When the Ga2MnWO8 (100) surface (Cmmm) (9.5 Å thin film) is calculated with hybrid DFT (HSE06) (remark: doubtful: it includes the strain energy of another functional's geometry), the E_surf is 1.67 J m-2.
We ran vdW-DF-cx on NiCu3 (R-3m) and found that its density of states within about 0.4 eV of the Fermi energy is 0.642 states/eV per atom.
We ran DFT (r2SCAN) on Si4CGe3 (Cm) and found that its atomic volume is 18.2 A^3/atom.
When the Cu2Al (001) surface (I4_1/amd) (11.1 Å thin film) is calculated with DFT (r2SCAN), the density of states within about 0.2 eV of the Fermi energy is 0.259 states/eV per atom.
When a freestanding sheet of CrTe2I (C2/m) (2 layers thick) is calculated with HSE06+D3(BJ), the E_vac − E_VBM is 5.57 eV.
We ran r²SCAN+SOC on the Hf2Ti3Ge4 (010) surface (P2_1/c) (3.4 Å thin film) and found that its vacuum work function is 3.49 eV.
When LuIrSn (P-62m) is calculated with DFT (PBEsol), the atomic volume is 19.8 A^3/atom.
When a neutral Au vacancy in Mg4RhPd2Au (R-3m) (32-atom cell) is calculated with rMS-RPBEl, the density of states within about 0.4 eV of the Fermi energy is 0.366 states/eV per atom.
When the TaNb2Si6 (001) surface (C222) (6.6 Å thin film) is calculated with PET-OMat-S (machine-learned potential), the E_surf is 1.84 J m-2.
When BeZn3SeTe3 (Cm) is calculated with DFT (PBEsol) (remark: doubtful), the static k value is 10.5.
When zinc substituting for copper (site 1 of 3) in AgCu3Al6 (P3m1) (substitution level 1/12) is calculated with PET-OMAD-S (machine-learned potential), the substitution energy E_sub is 0.96 eV.
We ran vdW-DF-cx on the neutral germanium vacancy (site 1 of 2) in a sheet of SnGeSe2 (32-atom simulation cell) (remark: doubtful) and found that its total magnetic moment per cell is 0.478 Bohr magnetons and its largest local spin magnetic moment μ_spin is 0.072 Bohr magnetons.
When the Ca5Mg4Y (101) surface (P4/mmm) (7.6 Å thin film) is calculated with HSE12s, the density of states within about 0.2 eV of the Fermi energy is 0.979 states/eV per atom.
We ran hybrid DFT (HSE06) on Ta2WMoC4 (P3m1) and found that its density of states within about 0.4 eV of the Fermi energy is 0.363 states/eV per atom.
We ran r²SCAN-L on alpha-cristobalite SiO2 (P41212) and found that its theoretical direct band gap is 5.991 eV. In the lab, SiO2 (P42/mnm) shows an optical gap of 8.75 eV (single crystal, 290 K, optical absorption threshold).
We ran DFT (PBEsol) on a film, in (010) orientation, of Hf2ZnSi (thickness: approx. 9 Å, indexing: ordered cell, substitution: Cd for outermost Zn) and found that its theoretical E_gap is 0.00 eV.